Computed values

| compound | symmetry | case | functional | remark | result | lab value |
|---|---|---|---|---|---|---|
| AgCrMo2O8 | C2/c | - | r2SCAN | - | largest on-site spin moment 2.810 Bohr magnetons | - |
| α-AlPO4 | - | under biaxial strain of +2% in the (0001) plane | PBE | - | ΔE vs. the undeformed cell 1.843 meV atom⁻¹; average in-plane stress (tensile positive) 1.236 GPa | - |
| Cr6RuIrN2 | P4/mmm | - | RPBE | - | calculated bandgap 0.0 eV | - |
| Sn3Se2Te | I4/mmm | cell parameters taken from Pb3Se2Te | PBEsol | without LO-TO splitting | top zone-centre optical mode 100 cm⁻¹ | - |
| WSn2S3Se3 | P3m1 | - | HSE06 | - | calculated bandgap 0.0 eV | - |
| AlGaNSb | Pc | - | PBEsol+D3(BJ)+SOC | - | electronic DOS in a window of about ±0.4 eV centered on the Fermi energy 0.129 states/eV per atom | - |
| ordered In0.25Al0.75N | P3m1 | under biaxial strain of +2% in the (0001) plane | LDA | - | calculated minimum direct band gap 1.487 eV | - |
| B5NP2As2 | R3m | - | MACE-MPA-0 (machine-learned potential) | - | lowest q = 0 optical phonon frequency ν_opt (minus sign if imaginary) 88.15 cm⁻¹ | - |
| CoAgCu2 | C2/m | (001) plane strained biaxially by +3%, remaining dimensions unchanged | LDA | - | net spin moment 0.4 Bohr magnetons per atom | - |
| Y4Al4Ge3Si | Amm2 | - | PET-MAD-S 1.6 (machine-learned potential) | - | G_VRH 56.61 GPa; polycrystalline Young's modulus (Hill) 137.9 GPa | - |
| ordered Zr0.5Ti0.5S3 | - | 2D sheet, both in-plane lattice constants changed by +1.5% | LAK | doubtful | valence band maximum below the vacuum level 6.2 eV | - |
| SiSe2 | P3_121 | - | PET-OMat-S+D3(BJ) (machine-learned potential) | without LO-TO splitting | top zone-centre optical mode 431 cm⁻¹ | SiSe2 (bulk chain structure of edge-sharing tetrahedra, Ibam): highest zone-centre phonon = 515 cm⁻¹ (Raman) |
| 1:2 ordered perovskite Ba3MgNb2O9 | - | P = 10 GPa | GLLB-SC | - | hole effective mass mh* harmonically averaged over directions 1.441 m₀ | - |
| MnP-type NiSi | - | P = 8 GPa | r2SCAN | - | electronic DOS in a window of about ±0.2 eV centered on the Fermi energy 0.239 states/eV per atom | - |
| LiAgMnF4 | P4122 | - | r2SCAN | - | largest on-site spin moment 4.610 Bohr magnetons | - |
| AlCu | Pmmn | under biaxial strain of +1.2% in the (010) plane | EAM (force field) | doubtful: it relaxed to a cell whose proportions differ from the given one's by over 8%; without LO-TO splitting | top zone-centre optical mode 279 cm⁻¹ | - |
| ZrMoN2 | R-3m | (10-10) plane strained biaxially by +1.5%, remaining dimensions unchanged | PBE | doubtful | ΔE vs. the undeformed cell 9.270 meV atom⁻¹ | - |
| NbZrCrN3 | I4mm | - | SevenNet-0 (machine-learned potential) | not the ground state | G_VRH 96.04 GPa; polycrystalline Young's modulus (Hill) 257.6 GPa; single-crystal elastic constant C11 390.7 GPa; single-crystal elastic constant C12 288.3 GPa; single-crystal elastic constant C13 122.4 GPa; single-crystal elastic constant C33 589.1 GPa | - |
| BaCdN2C2S2Cl2 | Pm | - | PBEsol | - | average of the 11 shortest interatomic distances from the Cd site 3.169 Å | - |
| Sr3Nb2TiO9 | P-3m1 | - | PBEsol | - | electronic DOS in a window of about ±0.4 eV centered on the Fermi energy 0.216 states/eV per atom | - |
| ordered Mg0.75Zn0.25Te | P-43m | under biaxial strain of +1% in the (111) plane | PBE | - | volume per atom 34 Å³/atom | - |
| ordered InP0.75As0.25 | P-4m2 | - | PBEsol | - | volume per atom 26 Å³/atom | - |
| CuPt-ordered Ga2PAs | R3m | - | PBEsol | - | volume per atom 21 Å³/atom | - |
| VMn3O8 | R-3m | - | LDA | - | calculated bandgap 0.0 eV | - |
| Sc2InAlGaN5 | Cm | under biaxial strain of +1.5% in the (001) plane | SevenNet-0 (machine-learned potential) | - | volume per atom 11 Å³/atom | - |
| CsPbCl2Br perovskite | P4/mmm | ε_[100] = -3%, uniaxial | PBEsol | - | c lattice constant 5.922 Å; mass per unit volume 4.478 g/cm^3; mean nearest-neighbour distance 3.030 Å; shortest Br nearest-neighbour distance 2.961 Å; largest Br–ligand distance in the first coordination shell 2.961 Å; ⟨ε⊥⟩ 0.387 % | - |
| ScB7N8 | Cm | +3% uniaxial strain along [010], other dimensions held | PBE+D3(BJ) | doubtful | hole effective mass mh* harmonically averaged over directions 1.982 m₀ | - |
| PI3 | R-3 | - | r2SCAN+D3(BJ) | - | lattice constant a 7.112 Å; c lattice constant 21.69 Å; mass per unit volume 4.316 g/cm^3; mean nearest-neighbour distance 2.489 Å; shortest P nearest-neighbour distance 2.489 Å; largest P–ligand distance in the first coordination shell 2.489 Å | PI3 (hexagonal, P63): density = 4.18 g/cm³ (X-ray density) |
| CuSnO2 | P4mm | - | PBE+D3(BJ) | doubtful | mass per unit volume 5.716 g/cm^3; c lattice constant 4.231 Å | - |
| B2 AuZn | - | P = 10 GPa | PBEsol | - | volume per atom 14 Å³/atom | AuZn (Pm-3m) at ambient pressure: volume = 16.23 Å³/atom (diffraction) |
| ZrO2 | Pca21 | +0.5% biaxial strain in the (001) plane | HSE06@PBE | - | calculated minimum direct band gap 6.088 eV | unstrained ZrO2 (monoclinic, P21/c): smallest direct gap = 5.3 eV (electron energy loss spectroscopy) |
| PdAuSn8 | C222 | - | MACE-MPA-0 (machine-learned potential) | - | lowest q = 0 optical phonon frequency ν_opt (minus sign if imaginary) 27.56 cm⁻¹ | - |